Calculated properties

Calculations on willemite-II Si3N4 in I-43d with DFT-LDA yield a calculated lowest direct bandgap of 4.185 eV. As measured, Si3N4 (cubic spinel, Fd-3m) has a band gap of 4.8 eV (powder, soft X-ray absorption and emission spectroscopy). With rev-vdW-DF2, we obtain for hexagonal ordered W0.5Mo0.5BiI in P-6m2 a DOS near E_F (about ±0.2 eV) of 1.136 states/eV per atom. With PET-OMAD-S (machine-learned potential), we obtain for orthorhombic YSc2InN4 in Pmm2 (under biaxial strain of +2% in the (001) plane) an atomic volume of 12.7 Å³/atom. Calculations on monoclinic In5AlAs6 in Cm (uniaxial strain ε = +3% along [100]) with PET-OMat-S (machine-learned potential) yield an atomic volume of 29.0 Å³/atom. With r²SCAN, we obtain for orthorhombic ordered Si0.5Ge0.5 in Pmna (under biaxial strain of -3% in the (001) plane) a minimum optical phonon frequency ω_min at the Γ point (imaginary modes negative) of 81.07 1/cm. With r²SCAN, we obtain for Sr2HfRuO6 in I4/m (-1% biaxial strain in the (001) plane) a calculated band-gap energy of 0.00 eV. With DFT-LDA, we obtain for rhombohedral PbSnBr4 in R-3m a hole effective mass m_h* harmonically averaged over directions of 0.566 mₑ, a G_Hill of 9.00 GPa, a Young's modulus (Voigt–Reuss–Hill average) of 23.97 GPa, an elastic tensor component C11 of 36.22 GPa and an elastic tensor component C12 of 18.17 GPa. With PET-MAD-S 1.6+D3(BJ) (machine-learned potential), we obtain for Cs2SiF6 in Fm-3m a minimum optical phonon frequency ω_min at the Γ point (imaginary modes negative) of 77.44 1/cm. With HSE06+D3(BJ)-ATM, we obtain for monoclinic TiSi2O6 in C2 (under biaxial strain of +2% in the (100) plane, other dimensions fixed) a calculated band-gap energy of 6.02 eV. With GGA-PBEsol, we obtain for Ag2InGaO4 in P2/m a hole effective mass m_h* harmonically averaged over directions of 0.658 mₑ, a G_Hill of 38.97 GPa, a Young's modulus (Voigt–Reuss–Hill average) of 106.8 GPa, a ν_VRH of 0.371 and an isotropic aggregate V_P of 5.104 km s⁻¹. With EAM (force field), we obtain for face-centered cubic Zr an atomic volume of 23.3 Å³/atom. Experiment gives Zr (Im-3m) a volume of 23.72 Å³/atom (diffraction). Calculations on K3B2Nb3O12 in P31m with GGA-PBEsol yield a conduction-band effective mass of 0.61 mₑ. With GGA-PBEsol, we obtain for delafossite ScCuO2 in R-3m (under an applied pressure of 1.5 GPa) a conduction-band effective mass of 0.64 mₑ. With DFT-LDA, we obtain for rhombohedral CuGaCr2Se6 in R3 (uniaxial strain ∥ [0001]: +1%, transverse dimensions constant) a DOS near E_F (about ±0.2 eV) of 0.345 states/eV per atom, a spin polarisation near the Fermi level of 50.07 % and a maximum local spin moment of 2.307 μB. Calculations on tetragonal TiRuIrAl in P4mm (uniaxial strain ε = -1.5% along [001]) with GGA-PBEsol yield an elastic strain energy of 3.829 meV atom⁻¹ and a uniaxial stress (tension positive) of -5.570 GPa. With PBE+U, we obtain for TiVO4 in P21/m (-4.5% biaxial strain in the (100) plane, other dimensions held) a conduction-band effective mass of 1.55 mₑ.